[BLYP] L12 SnPd3 in Pm-3m, no. 221: computed E_gap = 0.00 eV
[PBE] orthorhombic In4As3Sb in Amm2, no. 38, under biaxial strain of -3% in the (001) plane: computed E_gap = 0.00 eV
[PBEsol] α-SnS in Pnma, no. 62: computed E_gap = 0.89 eV [measured: band gap = 1.1 eV (herzenbergite, indirect)]
[GW (G0W0 from PBE)] trigonal SrMg2P2 in P-3m1, no. 164: computed E_gap = 2.34 eV
[BLYP] orthorhombic CrTiHfN3 in Imm2, no. 44, under biaxial strain of -1% in the (001) plane: computed E_gap = 0.00 eV
[PBE] orthorhombic TiW2TaSi4 in Pmm2, no. 25: computed E_gap = 0.00 eV
[r2SCAN+rVV10] trigonal HfZr2S3Se3 in P3m1, no. 156, [11-20] axis strained uniaxially by -3%: computed E_gap = 0.52 eV
[PBE] LiMgPdSn-type MnFeCoGe: computed E_gap = 0.00 eV [measured: band gap = 0 eV (metallic, no gap)]
[rev-vdW-DF2] hexagonal SnO in P6_3mc, no. 186: computed E_gap = 1.20 eV [measured: SnO (P4/nmm): band gap = 0.7 eV (indirect, optical absorption)]
[HSEsol] orthorhombic Y2Sc2InGa2N7 in Imm2, no. 44: computed E_gap = 2.10 eV
[HSE06] BAlAs2 in P-4m2 (remark: doubtful: the step to a band edge, which was taken from another method's bands, may not hold here): computed E_gap = 1.32 eV
[GW (G0W0 from PBE)] PbSiS4 in P-4m2: computed E_gap = 1.34 eV
[r2SCAN] VReSe2S2, sheet, +1% uniaxial strain in its plane, at right angles to a shortest lattice vector, other dimensions held: computed E_gap = 1.05 eV
[revPBE] half-Heusler YNiBi in F-43m, no. 216, under biaxial strain of +1.5% in the (001) plane: computed E_gap = 0.21 eV
[RPBE] trigonal InAlNSb in P3m1, no. 156: computed E_gap = 0.00 eV
[LDA] rhombohedral PbMg2I6 in R3m, no. 160, [0001] axis strained uniaxially by -2.4%: computed E_gap = 2.29 eV
[PBEsol] cubic Pd in Fm-3m, no. 225, P = 20 GPa: computed E_gap = 0.00 eV [measured: Pd (Fm-3m) at ambient pressure: band gap = 0 eV (a metal, no gap)]
[PBE+D3(BJ)] antifluorite Rb2Se in Fm-3m, no. 225, under biaxial strain of +1.6% in the (110) plane: computed E_gap = 1.90 eV
[PBEsol] tetragonal BaGe4 in I4/mmm, no. 139: computed E_gap = 0.00 eV
[LDA (VWN)] hcp Al in P63/mmc, started as hcp: computed E_gap = 0.00 eV [measured: Al (phase not stated): band gap = 0 eV (a metal, no gap)]
[r2SCAN] CdCoBr4, 2D sheet, biaxial in-plane strain ε = +2%: computed E_gap = 1.69 eV
[HSE06@PBE] trigonal LaLuO3 in P-3m1, no. 164: computed E_gap = 5.42 eV [measured: LaLuO3 (perovskite, Pnma): optical gap = 5.6 eV]
[SCAN] trigonal TaNbCN in P3m1, no. 156, P = 5 GPa: computed E_gap = 0.00 eV
[r2SCAN] rhombohedral InB4N5 in R3m, no. 160: computed E_gap = 0.00 eV